DFT results

We ran SevenNet-0 (machine-learned potential) on TaMoN2 in R-3m (remark: doubtful: it relaxed to a cell whose proportions differ from the given one's by over 8%) and found that its mean atomic volume is 10.2 Å³/atom.
We ran PBEsol on Ti4Si3Ge in Pmmm, #47 (biaxially strained by +1% in the (010) plane) (remark: doubtful) and found that its elastic strain energy is 1.744 meV/atom.
We ran PBE0@PBE on α-quartz silica and found that its theoretical E_gap is 8.29 eV. In experiments on it, the band gap is 9.0 eV (quartz, approximate).
We ran PBE on In8P5As3 in Pm, #6 (+1.6% [100] uniaxial strain) and found that its maximum distance from As to its first-shell neighbors is 2.690 Å and its mean transverse strain ε_trans is -0.278 %.
When LiLaAg2 in P4/mmm, #123 is calculated with rSCAN, the mean atomic volume is 23.4 Å³/atom.
We ran PBE on PbTaTe3 in P63/mmc, #194 and found that its density of states N(E) averaged over approximately E_F ± 0.2 eV is 0.584 states/eV per atom.
We ran GLLB-SC on YInAl2N4 in Pmmm, #47 (under 2.5 GPa pressure) and found that its theoretical direct band gap is 2.868 eV.
We ran GW (G0W0 from PBE) on Ba2ScTaO6 in Pmm2, #25 and found that its theoretical direct band gap is 2.968 eV. Experimentally, Ba2ScTaO6 (Fm-3m) has a band gap of 4.66 eV (powder, diffuse reflectance).